First-principles data

Within HSE06 hybrid DFT, La2Bi2O4SeS (Pm) is found to have a calculated E_gap of 3.3 eV.
Within DFT (PBEsol), Ca2HfZrSbP3 (Pm) (at 1 GPa) is found to have a calculated E_gap of 0.0 eV.
CaSnF6 (P312) was studied in GW (G₀W₀@PBEsol), where its calculated E_gap equals 9.7 eV.
Sn₃As₂SeS₅ (P1) ((010) biaxial strain, ε = +0.5%) was studied in DFT-LDA, where its calculated E_gap equals 0.0 eV.
Within DFT-LDA, Si3C (Imm2) (on the lattice of Ge3C) is found to have a calculated E_gap of 0.0 eV.
In experiments on SnCdO3 (Pnma), the optical gap is 3.0 eV (at an unstated temperature). Within GW (G₀W₀@HSE06), SnCdO₃ (R3c) is found to have a calculated E_gap of 3.0 eV.
MgY2Rh2 (Immm) (at 3 GPa) was studied in LDA (VWN), where its calculated E_gap equals 0.0 eV.
Within HSE06 hybrid DFT, TaBaN₂ (R-3m) is found to have a calculated E_gap of 0.0 eV.
AuCuPd₂V₆ (Amm2) was studied in HISS, where its calculated E_gap equals 0.0 eV.
Al₅P₂As₃ (C2) was studied in DFT (PBEsol), where its calculated E_gap equals 1.3 eV.
In the lab, unstrained CdS (zincblende, F-43m) shows a band gap of 2.4 eV (300 K, direct). Within HSE06 hybrid DFT, zinc-blende CdS (F-43m) (-1% uniaxial strain along [001]) is found to have a calculated E_gap of 1.9 eV.
Within r2SCAN meta-GGA, TaCa₂N₃ (C2/c) is found to have a calculated E_gap of 1.6 eV.